| Formula | Space group | Case | Method | Remark | Result | observed |
|---|---|---|---|---|---|---|
| Cs5LiS3 | P-62m, no. 189 | 2 GPa | HSE06@PBE | - | computed Eg^dir 2.532 eV | - |
| WSi | Cmmm, no. 65 | - | PBEsol | - | ΔEf 0.12 eV/atom | - |
| SnO2 | P63/mmc, no. 194 | - | PBE | doubtful | direction-averaged hole mass mh (harmonic mean) 3.490 m_e | - |
| Mn6FeNi7 | P4/mmm, no. 123 | (001) in-plane biaxial strain of -1.5% | PBE | - | atomic volume 12.3 A^3/atom | - |
| Ga2ScAlO6 | R-3, no. 148 | - | HSE03 | - | computed Eg^dir 5.329 eV | - |
| defect chalcopyrite CdGa2Se4 | I-4 | +4.5% biaxial strain in the (001) plane | LDA | - | atomic volume 25.3 A^3/atom | unstrained CdGa2Se4 (I-4): volume 25.28 Å³/atom (diffraction) |
| Fe5Pt2Ni3 | P4/mmm, no. 123 | (001) in-plane biaxial strain of +0.5% | WC | - | computed energy band gap 0.00 eV | - |
| YInN2 | I41/amd, no. 141 | - | PBE | - | direction-averaged hole mass mh (harmonic mean) 0.642 m_e; G_VRH 90.18 GPa; polycrystalline Young's modulus (Hill) 226.4 GPa; stiffness matrix element C11 240.6 GPa; stiffness matrix element C12 83.74 GPa | - |
| MgCdZn2S4 | P3m1 | -1.5% biaxial strain in the (0001) plane | PBEsol | - | direction-averaged hole mass mh (harmonic mean) 0.520 m_e; energy relative to the unstrained structure 3.641 meV per atom; mean in-plane stress σ∥ (positive = tensile) -1.833 GPa | - |
| HgTl2Te4 | I-4 | - | PBEsol | - | atomic volume 34.6 A^3/atom | - |
| GaIn2N3 | P3m1 | - | PET-OMAD-S (machine-learned potential) | - | atomic volume 14.1 A^3/atom | - |
| HfSi3C4 | P3m1, no. 156 | 6 GPa | PBEsol | - | computed Eg^dir 0.850 eV | - |